First-principles data

Calculations on Ga3AlPAs3 [P3m1] with GFN1-xTB (tight binding) yield a compression modulus of 60 GPa.
With PBEsol, we obtain for SrMnIrAs2 [F222] (-1.6% uniaxial strain along [001]) an electronic density of states near the Fermi level (within about 0.4 eV) of 0.550 states/eV per atom, a max. atomic spin moment m$_{s}$ of 2.409 Bohr magnetons, a strain energy per atom of 0.754 meV/atom and a uniaxial stress (tension positive) of -0.725 GPa.
Calculations on cubic InPtTi$_{6}$ [Pm-3] (at 1.5 GPa) with optB88-vdW yield a calculated energy band gap of 0.0 eV.
Calculations on tetragonal LaSb$_{2}$ [P4/nmm] with PBEsol yield a formation energy from the elements of -0.8 eV/atom. Experiment gives LaSb2 (Cmce) a formation enthalpy of -276 kJ/mol (300 K, direct-reaction isoperibol calorimetry).
Calculations on Sr2Mg3GaSn4 [P-4m2] with r2SCAN yield a volume per atom of 28 Å³/atom.
With OFR2, we obtain for Sb2AuTe4 [P3m1] a calculated energy band gap of 0.0 eV.
Calculations on monoclinic CoFe$_{5}$MnGe [P2/m] (+2% biaxial strain in the (100) plane) with r2SCAN (remark: doubtful: the average over energy may be far from the value at the Fermi level itself, and can even change the other way) yield an electronic density of states near the Fermi level (within about 0.4 eV) of 0.625 states/eV per atom.
With r2SCAN, we obtain for rock-salt YN [Fm-3m] (+2% uniaxial strain along [001]) a calculated energy band gap of 0.5 eV. As measured, unstrained YN (Fm-3m) has a band gap of 1.5 eV.